Computed values

| Crystal | Space group | Theory | Volume [Å^3/atom] | experiment |
|---|---|---|---|---|
| LaAuO2 | Immm | r2SCAN | 19 | - |
| Zr2NiAs | Amm2 | r2SCAN | 18 | - |
| Sr2MgNi4Ge3 | P-4m2 | r2SCAN | 18 | - |
| BaCaCuGe3 | Fmmm | r2SCAN | 24 | - |
| W2Co | I4/mcm | r2SCAN | 14 | - |
| Hf10MnSb5 | I422 | r2SCAN | 21 | - |
| NbPd4Au | C2/m | r2SCAN | 16 | - |
| ScMnFe | Imma | r2SCAN | 16 | - |
| SrCuSn6 | P4/mmm | r2SCAN | 28 | - |
| KAc(SO4)2 | P-1 | r2SCAN | 14 | - |
| Cu2Mn2O7 | Fdd2 | r2SCAN+U | 12 | - |
| C4N2S2BrCl | Pnma | r2SCAN+rVV10 | 18 | volume = 18.59 Å³/atom (100 K, diffraction) |
| SrIBr | C2/m | r2SCAN+rVV10 | 41 | - |
| CeAgAsO | P4/nmm | r2SCAN | 18 | - |
| Th3Pt | Cmcm | r2SCAN | 29 | - |
| Sr6Ca2Mn3Fe5O24 | P2 | r2SCAN+U | 11 | - |
| CaRuO3 | R-3c | r2SCAN | 11 | CaRuO3 (Pnma): volume = 11.29 Å³/atom (diffraction) |
| BaAu2Bi2 | P21/m | r2SCAN+rVV10 | 28 | - |
| Li2AgVCl6 | R3 | r2SCAN+U | 21 | - |
| ZrPt2In7 | I4/mmm | r2SCAN | 22 | - |
| Rb2MoF6 | P-3m1 | r2SCAN+U | 17 | - |
| InIrSe3 | P3 | r2SCAN | 24 | - |
| C15H10F2O | P-1 | r2SCAN+rVV10 | 10 | - |
| AgZn6Al | P4/mmm | r2SCAN | 15 | - |
| vacancy-ordered double perovskite Rb2PdBr6 | - | r2SCAN+rVV10 | 30 | volume = 27.94 Å³/atom (diffraction) |
| NaTlCaCl4 | Imma | r2SCAN+rVV10 | 29 | - |
| CaCu2Si8O20 | P-421c | r2SCAN | 13 | - |
| Rb2ThTe3 | C2/m | r2SCAN+rVV10 | 41 | - |
| Ca2AcBiO6 | R3 | r2SCAN | 16 | - |
| ZnAm6Si2S14 | P3 | r2SCAN | 22 | - |
| LiPu4Tl5 | P4/mmm | r2SCAN | 26 | - |
| CrPd6Cu5 | Cmmm | r2SCAN | 13 | - |